alpha-PdSn2 | PBE+D3 | E_f -0.40 eV/atom; vs experiment: formation enthalpy = -150 kJ/mol, or -0.518 eV per atom (at 300 K, by direct drop calorimetry)
orthorhombic CsCu2I3 [Cmcm] | r2SCAN | E_f -0.74 eV/atom
olivine Mg2SiO4 | revPBE | E_f -2.66 eV/atom; vs experiment: formation enthalpy = -2170.4 kJ/mol (olivine, 298.15 K)
CeMoO4Cl [Pc] | rev-vdW-DF2 | E_f -2.62 eV/atom